Computed values

PBEsol predicts that TiW (Cmmm, orthorhombic) (uniaxially strained by +1.5% along [010]) has a theoretical band gap of 0.0 eV.

PBEsol gives La$_{4}$B$_{2}$N$_{5}$ (C2/m, monoclinic) a theoretical band gap of 0.0 eV.

HSE03 gives YCl$_{3}$ (P6$_{3}$/m, hexagonal) a theoretical band gap of 5.1 eV.

PBE predicts that a 2D sheet of In$_{2}$Te$_{3}$ (under an in-plane biaxial strain of +1.5%) has a theoretical band gap of 0.0 eV.

PBE+U gives BaCaTi2O6 (P4/mmm) (on the lattice of BaCaHf2O6) a theoretical band gap of 1.8 eV.

HSE06 predicts that Ba$_{2}$ZrTiO$_{6}$ (Fm$\bar{3}$m, cubic) has a theoretical band gap of 3.9 eV. Experimentally, Ba2ZrTiO6 (alloy, Pm-3m) has a band gap of 3.3 eV (diffuse reflectance).

HSE06@PBE gives Cd$_{2}$GeSiN$_{4}$ (P2$_{1}$, monoclinic) a theoretical band gap of 2.6 eV.

PW91 predicts that Al$_{8}$C$_{4}$S$_{3}$O (R3m, rhombohedral) (+1.5% (0001) biaxial strain) has a theoretical band gap of 0.4 eV.

HSE06@PBE predicts that Li$_{3}$N (P6/mmm, hexagonal) ((0001) in-plane biaxial strain of +1%, no out-of-plane cell relaxation) has a theoretical band gap of 2.0 eV. In the lab, unstrained Li3N (P6/mmm) shows a band gap of 2.2 eV (300 K).

PBE0@PBE predicts that PbGeBr$_{4}$ (C2/m, monoclinic) (in the unit cell of PbGeCl$_{4}$) has a theoretical band gap of 3.7 eV.

PBE gives ZrTiPt$_{2}$Si$_{4}$ (Pm, monoclinic) (-0.75% (010) biaxial strain) a theoretical band gap of 0.0 eV.

PBEsol predicts that Cd2ZnS2Se (Imm2) (+3% uniaxial strain along [100], other dimensions held) has a theoretical band gap of 1.0 eV.

PBE gives GeSi4C4Sn (Imm2) (+1% biaxial strain in the (001) plane) a theoretical band gap of 0.0 eV.

HSE06@PBE gives GeSiO4 (C2) a theoretical band gap of 6.1 eV.

PBEsol predicts that Mg2SnSiO6 (R3) (-3% uniaxial strain along [0001]) has a theoretical band gap of 3.4 eV.

PBEsol+D3(BJ) gives Cd4HgSSe4 (R3m) (at 6 GPa) a theoretical band gap of 0.2 eV.

PBEsol gives cubic PbTiO$_{3}$ (Pm$\bar{3}$m, cubic) (input space group Pmmm, No. 47) a theoretical band gap of 1.6 eV.

r2SCAN gives CSi$_{3}$O$_{8}$ (Fmm2, orthorhombic) a theoretical band gap of 6.0 eV.

PBE predicts that TiNb$_{2}$N$_{3}$ (C2/m, monoclinic) (ordered variant in Immm) has a theoretical band gap of 0.0 eV.

PBEsol predicts that Mn2CoAuGe2 (P-6m2) (remark: not the ground state) has a theoretical band gap of 0.0 eV.

HSEsol predicts that sigma-Ni$_{2}$P$_{2}$O$_{7}$ ((001) in-plane biaxial strain of +2%, no out-of-plane cell relaxation) (remark: not the ground state) has a theoretical band gap of 4.8 eV.

PBEsol gives Ca$_{2}$Pd$_{2}$Ge (Fdd2, orthorhombic) (+0.5% (100) biaxial strain) a theoretical band gap of 0.0 eV.

HSE06@PBE predicts that SnPBr (P3m1, trigonal) has a theoretical band gap of 1.3 eV.

GW (G0W0@PBE) gives GeSi$_{5}$ (I$\bar{4}$m2, tetragonal) (-1% (110) biaxial strain) a theoretical band gap of 0.9 eV.